First-principles data

Pb₅STe₂Se₂ (space group Imm2, orthorhombic), +0.5% uniaxial strain along [010] by GFN1-xTB (tight binding) → volume 27.3 Å³ per atom
C4H2N4S4 (space group C2/c) by DFT-LDA → volume 13.1 Å³ per atom [observed: volume 15.05 Å³/atom (291 K, diffraction)]
Ni2CuSn (space group Fm-3m), +1.5% shear strain between [110] and [001] by HSE06 hybrid DFT → density of states within about 0.2 eV of the Fermi level 0.369 states/eV per atom, mean Fermi velocity 9.090 10⁵ m/s, energy relative to the unstrained cell 0.887 meV/atom, shear stress 1.468 GPa
Hg₃Cd₂Te₅ (space group R3m, rhombohedral) by PET-MAD-S 1.6+D3(BJ) (machine-learned potential) → elastic constant C44 6.99 GPa, Poisson's ratio (Hill average) 0.396, longitudinal speed of sound in a polycrystal 2.754 km/s, transverse speed of sound in a polycrystal 1.145 km/s, elastic Debye temperature 118.2 K
AlAg₆Ti (space group Pmm2, orthorhombic) by EAM (force field) → bulk modulus 102 GPa
AuCuFe2O4 (space group P-6m2) by HSE06 hybrid DFT → net moment 1.25 μB per atom
CH₅NO₂ (space group Pc, monoclinic), at 2 GPa by HSE06+D3 → calculated band gap 6.28 eV
Sn2GeS6 (space group R-3), at 3 GPa by HSE06 hybrid DFT → calculated band gap 1.83 eV
epsilon-Fe2N-type W₂C, -0.8% uniaxial strain along [0001] by r2SCAN meta-GGA → density of states within about 0.2 eV of the Fermi level 0.548 states/eV per atom, energy relative to the unstrained cell 0.929 meV/atom, uniaxial stress, positive in tension -2.729 GPa
NbCa₂O₃ (space group C2/m, monoclinic) by r2SCAN meta-GGA (remark: doubtful: a missing or small moment may come from starting with too little spin, or none) → density of states within about 0.4 eV of the Fermi level 0.418 states/eV per atom
KCN (space group Cc, monoclinic), at 0.5 GPa by DFT (PBEsol) → longest distance from N to its first shell of neighbours 1.176 Å, change in volume -2.727 %
Ag₂CaS₂ (space group P3̄m1, trigonal), at 5 GPa by evGW@r2SCAN → calculated band gap 2.22 eV
GaPd₂ (space group C2/m, monoclinic) by DFT (PBEsol) (remark: without LO-TO splitting) → top optical phonon 230 cm⁻¹
BI₃ (space group P6₃/m, hexagonal), at 8 GPa by HSE06+D3 → lattice constant a 6.331 Å, lattice constant c 6.229 Å, density 6.013 g/cm³, mean distance to the nearest neighbour 2.080 Å
CuNiCoTi (space group Pmmm, orthorhombic) by HSEsol → volume 11.2 Å³ per atom
Cd₂Cu₂Cs₂Se₃S (space group Cm, monoclinic), +2.25% uniaxial strain along [100] by DFT (PBEsol) → energy relative to the unstrained cell 0.960 meV/atom, uniaxial stress, positive in tension 0.490 GPa
VNO₂F₆ (space group Cmmm, orthorhombic), at 1 GPa by DFT-LDA → calculated band gap 3.30 eV
2H-WSe₂ by r2SCAN+rVV10 → hole mass (harmonic mean over directions) 0.828 m_e, median energy of the optical transitions 4.360 eV [observed: WSe2 (2H (Bernal-stacked) bilayer, P63/mmc): hole mass 0.38 m_e (few layers, 2 layers, scanning SET compressibility)]
CaBaO₂ (space group P4/nmm, tetragonal) by PET-OMat-S (machine-learned potential) → volume 19.3 Å³ per atom
CaZn2O3 (space group Immm), at 5 GPa by optB88-vdW → calculated band gap 1.50 eV
Mo₂PtSe₂Te₄ (space group P6̄m2, hexagonal), +1% biaxial strain in the (0001) plane by PBEsol+DMFT → largest lasting moment of a d shell in the paramagnet 0.000 μB, largest instantaneous moment of a d shell 1.795 μB, mass enhancement of the quasiparticles 1.014
Al₂Lu₃Y₃N (space group Fmm2, orthorhombic) by r2SCAN meta-GGA → lowest optical phonon at the zone centre (negative if imaginary) 30.12 cm⁻¹
ZnCdTe₂ (space group R3m, rhombohedral), -1% biaxial strain in the (0001) plane by DFT (PBEsol) → energy relative to the unstrained cell 1.763 meV/atom, mean in-plane stress, positive in tension -0.855 GPa
H₄CdO₂F₂ (space group C2/m, monoclinic), on the lattice of H4NiO2F2 by vdW-DF → calculated smallest direct gap 4.024 eV
Sc4IrCoFe2 (space group R-3m) by DFT (PBEsol) → volume 14.9 Å³ per atom
Pb7SSe5Te (space group R3m) by DFT (PBEsol) → energy of formation -0.51 eV per atom
Pb₃Pt₂ (space group P3̄m1, trigonal) by DFT-LDA → bulk modulus 90 GPa
GaInRh₄La₄ (space group C2/m, monoclinic) by optPBE-vdW → density of states within about 0.2 eV of the Fermi level 0.841 states/eV per atom
Ti₃Ge (space group Pm3̄n, cubic) by DFT (PBEsol) → volume 15.5 Å³ per atom
TaHfC2 (space group C2/m) by r2SCAN meta-GGA → volume 11.7 Å³ per atom
La₂YO₄Cl (space group P4/mmm, tetragonal) by SevenNet-l3i5 (machine-learned potential) → energy of formation -3.28 eV per atom
Na2SrSe2 (space group P-3m1) by WC → mean electron mass 0.21 electron masses